Computed values

SSeW [P-3m1, No. 164], ordering with P-3m1 symmetry, 14% of pairs unlike | PBE+D3(BJ) | ΔE_f -0.74 eV atom⁻¹
SiO2 [I41/amd] | DFT-PBEsol | bulk modulus B_0 237 GPa [measured: SiO2 (amorphous, fused silica): bulk modulus = 37 GPa (approximate value)]
CaRhO2S [P4/mmm] | MACE-MPA-0 (machine-learned potential) | V/N 15.7 Å^3/atom
CoFePt [P3m1, No. 156] | rSCAN | DOS near E_F (about ±0.2 eV) 0.923 states/eV per atom | average Fermi velocity 3.267 10⁵ m/s | spin polarization around the Fermi energy -65.15 % | maximum spin magnetic moment on a single atom 3.032 μB
BaTiO3 [Amm2] | DFT-PBEsol | lowest optical phonon frequency at Γ (imaginary shown as negative) -73.15 cm^-1 | mean electronic dielectric constant ε_∞ 6.145 | directionally averaged long-wavelength refractive index 2.479 [measured: refractive index = 2.395 (orthorhombic, at 589 nm, least principal value); BaTiO3 (tetragonal perovskite, P4mm): electronic permittivity = 5.3 (single crystal, ellipsometry)]
BaFe7O9 [Pmm2] | DFT-r2SCAN | net magnetization 0.23 μB per atom
beta-AsBiO4 | AM05 | directionally averaged hole effective mass (harmonic mean) 0.993 mₑ
HfS4V [P-6m2, No. 187], ferromagnetic order | PBE+D3(BJ) | calculated VBM–CBM gap 0.00 eV